Computed values

Task: estimate the DFT-r2SCAN result for monoclinic NbScO₄ [C2/m] (remark: without LO-TO splitting).
Answer: maximum zone-center phonon frequency (no LO-TO splitting) 869 cm⁻¹

Task: estimate the PET-OMAD-S (machine-learned potential) result for Mg2Pb2PAs3 [C2].
Answer: incompressibility 45 GPa

Task: estimate the DFT (LDA) result for cubic SnAlNb₆ [Pm3̄].
Answer: ΔEf -0.2 eV atom⁻¹

Task: estimate the DFT-r2SCAN result for orthorhombic Ni₂RhLa₂ [Immm].
Answer: ΔEf -0.4 eV atom⁻¹

Task: estimate the GFN1-xTB (tight binding) result for Al3P2As [Imm2].
Answer: average volume per atom 21 Å3/atom

Task: estimate the DFT-HSE06 result for trigonal AlB₂P₂Sb [P3m1].
Answer: computed lowest direct bandgap 1.326 eV and reciprocal of the direction-averaged inverse hole effective mass 0.281 m_e

Q: What does AM05 give for orthorhombic Ni₂LaAs₂ [Fmmm]?
A: The DOS within ~0.4 eV of EF is 0.568 states/eV per atom.

Task: estimate the DFT-PBEsol result for Ba4Te3O [Pm-3m] (remark: doubtful).
Answer: ⟨ε∞⟩ 6.235 and directionally averaged long-wavelength refractive index 2.497

In experiments on unstrained SnCdCu2S4 (I-42m), the band gap is 1.41 eV.
Task: estimate the B1WC result for stannite SnCdCu₂S₄ (uniaxially strained by +3.6% along [100]).
Answer: computed lowest direct bandgap 1.046 eV, ΔE vs. the undeformed cell 3.622 meV/atom and uniaxial stress σ (positive in tension) 1.668 GPa

Task: estimate the DFT-r2SCAN result for GaAl4As2Bi3 [I-4m2].
Answer: ΔEf -0.2 eV atom⁻¹

Task: estimate the DFT-HSE06 result for monoclinic Sc₂Ba₂O₅ [C2/m].
Answer: computed lowest direct bandgap 5.425 eV

Task: estimate the DFT-PBEsol result for beta-Sn ((100)-plane biaxial strain: -0.8%).
Answer: DOS within ~0.2 eV of EF 0.464 states/eV per atom, Fermi velocity averaged over the Fermi surface 12.92 10⁵ m/s, ΔE vs. the undeformed cell 0.698 meV/atom and average in-plane stress (tensile positive) -0.591 GPa

Q: What does DFT-PBEsol give for MgGa2Se2Te2 [P1]?
A: The ΔEf is -0.6 eV atom⁻¹.

Task: estimate the mBEEF result for Rb2Li2TeSe [Imma].
Answer: computed band gap Eg 3.1 eV

As measured, MnCo2Ge (Fm-3m) has an ordered moment of 3.6 μB (L21, for Mn).
Q: What does WC give for MnCo2Ge [Fm-3m]?
A: The DOS within ~0.2 eV of EF is 0.326 states/eV per atom, the Fermi velocity averaged over the Fermi surface is 4.974 10⁵ m/s, the spin polarisation of the electronic states near the Fermi level is 98.13 % and the largest atomic spin magnetic moment is 2.921 μ_B.

As measured, BP (F-43m) has a smallest direct gap of 4.25 eV (film, photo- and electroreflectance).
Task: estimate the r2SCAN+D3(BJ) result for wurtzite BP [P6₃mc] ((101̄0)-plane biaxial strain: +0.5%).
Answer: computed lowest direct bandgap 2.903 eV

Q: What does DFT-PBEsol give for TiPtCuIn [F-43m]?
A: The DOS within ~0.2 eV of EF is 0.442 states/eV per atom, the Fermi velocity averaged over the Fermi surface is 2.932 10⁵ m/s, the shear modulus (VRH average) is 30.23 GPa, the VRH Young's modulus is 85.49 GPa, the C11 is 170.9 GPa and the C12 is 162.7 GPa.

Task: estimate the DFT-r2SCAN result for hexagonal Al₃PAs₂ [P6₃mc] (uniaxially strained by -2% along [11̄00]).
Answer: lowest zone-centre optic mode frequency (negative when imaginary) 47.78 cm⁻¹, direction-averaged lattice contribution to the thermal conductivity at 300 K 54.37 W/(m·K), κL (⊥ c, 300 K) 61.90 W/(m·K), c-axis κ_lat at 300 K 39.30 W/(m·K) and average lattice thermal conductivity of the isotopically pure crystal at 300 K 54.37 W/(m·K)

Task: estimate the DFT-PBEsol result for trigonal Al₂CuNi₃ [P3m1] (remark: without LO-TO splitting).
Answer: maximum zone-center phonon frequency (no LO-TO splitting) 375 cm⁻¹

Measurements on unstrained W (Pm-3n) find a volume of 16.42 Å³/atom (diffraction).
Q: What does AM05 give for A15 W ((001)-plane biaxial strain: +0.75%)?
A: The average volume per atom is 16 Å3/atom.

Q: What does HISS give for orthorhombic CuYC₂ [Amm2]?
A: The DOS within ~0.2 eV of EF is 0.154 states/eV per atom and the Fermi velocity averaged over the Fermi surface is 7.201 10⁵ m/s.

Q: What does DFT-PBEsol give for triclinic ordered RbIBr₀.₅Cl₀.₅ [P1̄] (2:2 superlattice)?
A: The ΔEf is -1.4 eV atom⁻¹.

Task: estimate the DFT (LDA) result for Y2B [R-3m] (remark: without LO-TO splitting).
Answer: maximum zone-center phonon frequency (no LO-TO splitting) 448 cm⁻¹

Task: estimate the DFT (LDA) result for tetragonal TlMgRbF₄ [I4mm] ((001)-plane biaxial strain: +1.2%).
Answer: ΔE vs. the undeformed cell 1.210 meV/atom and average in-plane stress (tensile positive) 1.387 GPa